Calculations on CrNb$_5$ (Cmmm) with PBEsol yield a lowest optical phonon at the zone centre (negative if imaginary) of 125.4 cm⁻¹.

Calculations on BiCa$_3$Ga$_6$Sb$_2$ (C2/m) with TM (remark: doubtful: it includes the strain energy of another functional's geometry) yield a formation energy of -0.4 eV/atom.

Calculations on BiSbTe$_3$ (P2/m) (at a pressure of 1.5 GPa) with r2SCAN+D3(BJ) (remark: without LO-TO splitting) yield a highest zone-center phonon of 165 cm-1. In experiments on BiSbTe3 (alloy, R-3m) at ambient pressure, the highest zone-centre phonon is 155.5 cm⁻¹ (Raman).

Calculations on Ge$_2$O$_6$Zr (P$\bar{3}$1m) with MACE-MPA-0 (machine-learned potential) yield an elastic constant C44 of 122.9 GPa, a Poisson's ratio (Hill average) of 0.273, a longitudinal speed of sound in a polycrystal of 7.603 km/s, a transverse speed of sound in a polycrystal of 4.246 km/s and an elastic Debye temperature of 635.1 K.

With TASK, we obtain for AlAuLiSc (F$\bar{4}$3m) an electron effective mass of 0.80 m_e.

Calculations on AlB2-type CaSi$_2$ (P6/mmm) (at a pressure of 2.5 GPa) with BLYP (remark: without LO-TO splitting) yield a highest zone-center phonon of 380 cm-1. Experimentally, CaSi2 (layered Zintl phase, R-3m) at ambient pressure has a highest zone-centre phonon of 415 cm⁻¹ (powder, Raman spectroscopy).

Calculations on CsNO$_2$ (Imm2) with AM05 yield a lowest optical phonon at the zone centre (negative if imaginary) of 64.37 cm⁻¹.

With HSE06, we obtain for As$_4$Ca$_3$Cd$_2$Cu$_2$ (P$\bar{3}$m1) ((11$\bar{2}$0) in-plane biaxial strain of -1.5%) a volume of 21 Å³/atom.

With r2SCAN, we obtain for NiSi$_3$Sr (Fmm2) a lattice constant a of 5.907 Å, a lattice constant b of 5.900 Å, a lattice constant c of 9.770 Å, a density of 4.498 g/cm³, a mean distance to the nearest neighbour of 2.490 Å and a mean distance from Ni to its 5 nearest neighbours of 2.335 Å.

Calculations on PbGe (Cm) (on the lattice of SnGe) with r2SCAN (remark: without LO-TO splitting) yield a highest zone-center phonon of 226 cm-1.

Calculations on AlAsIn$_4$Sb$_4$ (R3m) with HISS yield a theoretical band gap of 0.4 eV.

With OFR2, we obtain for CoCuNiSn$_2$ (P3m1) a density of states within about 0.2 eV of the Fermi level of 0.566 states/eV per atom.